First-principles data

MnTe (space group R-3m) by MS2 → magnetic moment per atom 0.0 μB/atom
ilmenite-type SnMnO₃, at 5 gigapascals by PBEsol+U → maximum local spin moment 4.579 μ_B
triclinic YScIn₂N₄ (space group #2) by LDA (remark: doubtful: it includes the strain energy of another functional's geometry) → energy difference ΔE with respect to the C2/m ordered configuration 11.41 meV atom⁻¹
monoclinic BeMnAsCl (space group #8), lattice parameters set to BeMnPCl values by rev-vdW-DF2 → magnetic moment per atom 0.0 μB/atom
cubic Si₅Ge₃ (space group #215), biaxially strained by -3% in the (110) plane, cell otherwise fixed by GGA-PBEsol → ⟨dNN⟩ 2.323 Å, d_min(Ge–first shell) 2.338 Å, longest Ge bond length in the first coordination shell 2.356 Å
Hf4Fe2B (space group Fd-3m) by GGA-PBE → cell volume per atom 17 Å³/atom
tetragonal Ga₂MoO₆ (space group #136) by GGA-PBE → formation energy per atom -1.8 eV per atom
Gd2GaAlO6 (space group R-3) by MACE-MPA-0 (machine-learned potential) (remark: without LO-TO splitting) → highest phonon wavenumber at q = 0 (without LO–TO splitting) 713 1/cm
CuGaO2 (space group P4mm) by PBE+D3(BJ) → formation energy per atom -0.7 eV per atom
tetragonal Pb₂RuTaO₆ (space group #123), +1% [001] uniaxial strain by MACE-MPA-0 (machine-learned potential) → cell volume per atom 13 Å³/atom
inverse perovskite Sc₃AlN by r²SCAN → cell volume per atom 17 Å³/atom
tetragonal CsRbPb₂I₆ (space group #123) by PET-MAD-S 1.6 (machine-learned potential) → cell volume per atom 51 Å³/atom
Sb₂SeTe₂, 2D sheet by MS2 → valence band maximum below the vacuum level 5.0 eV
MoCo3GeSi3 (space group R3) by r²SCAN (remark: doubtful: it includes the strain energy of another functional's geometry) → formation energy per atom -0.2 eV per atom
TiSi6C7 (space group R3m), +1.5% biaxial strain in the (0001) plane by GGA-PBEsol → cell volume per atom 11 Å³/atom
Pd3P2S8 (space group P-3m1), -1.5% uniaxial strain along [1-100] by GLLB-SC → hole effective mass (harmonic mean over directions) 1.494 m_0
rhombohedral Mg₂ZrTiS₆ (space group #146) by GGA-PBE → single-crystal elastic constant C13 46.77 GPa, single-crystal elastic constant C33 112.5 GPa, single-crystal elastic constant C44 28.87 GPa, ν (Hill average) 0.310, longitudinal sound velocity vl (polycrystalline) 6.075 km s⁻¹, transverse elastic wave velocity in the polycrystal 3.190 km s⁻¹
1T-hafnium(IV) selenide, -1% [112̄0] uniaxial strain by PBE+D3(BJ) → wavenumber of the lowest-lying optical phonon at the Brillouin zone centre (negative if imaginary) 98.59 1/cm
monoclinic GeSi₁₃ (space group #8), biaxially strained by -4.5% in the (001) plane, cell otherwise fixed by GGA-PBEsol → calculated band gap Eg 0.0 eV
orthorhombic YCr₂Fe₄Ge₆ (space group #63) by GGA-PBE → formation energy per atom -0.2 eV per atom
rhombohedral TiVC₂ (space group #166), lattice parameters set to TiTaC₂ values by WC → density of states N(E) averaged over approximately EF ± 0.2 eV 0.458 states/eV per atom
tetragonal zinc tin diphosphide (space group #115) by r2SCAN+SOC → wavenumber of the lowest-lying optical phonon at the Brillouin zone centre (negative if imaginary) 84.87 1/cm
calcite-type strontium carbonate by r²SCAN → cell volume per atom 14 Å³/atom; vs experiment: SrCO3 (Pnma): volume = 12.76 Å³/atom (diffraction)
In2AlN3 (space group I-4m2) by GGA-PBE → formation energy per atom -0.3 eV per atom
trigonal CsK₂ScV₂O₈ (space group #164), -2% [112̄0] uniaxial strain by GGA-PBE → unit-cell parameter a 5.864 Å, unit-cell edge length c 7.896 Å, volumetric mass density 3.478 g cm⁻³, ⟨dNN⟩ 1.999 Å, d_min(Cs–first shell) 3.205 Å, longest Cs bond length in the first coordination shell 3.453 Å
trigonal CaMg₂Bi₂ (space group #164) by LDA (VWN) → hole effective mass (harmonic mean over directions) 0.089 m_0; vs experiment: hole mass = 0.46 m_e (single crystal, density-of-states mass from room-temperature Seebeck and Hall data)
cubic Na₂OsBr₆ (space group #225) by GGA-PBEsol → formation energy per atom -0.8 eV per atom
Heusler TiCo2Sn (space group Fm-3m) by r²SCAN → cell volume per atom 14 Å³/atom; vs experiment: volume = 14.02 Å³/atom (diffraction)
germanium(II) iodide, 2D sheet by GGA-PBE → electron effective mass m* 0.24 m_0
orthorhombic Gd₃Pd₅Ga (space group #74) by PBE+U → formation energy per atom -0.9 eV per atom
tetragonal Zn₅Se₂Te₃ (space group #119) by RPBE → formation energy per atom -0.5 eV per atom
tetragonal Pt₂NI (space group #115) by SCAN → density of states N(E) averaged over approximately EF ± 0.2 eV 0.350 states/eV per atom, mean Fermi speed 2.626 10⁵ m/s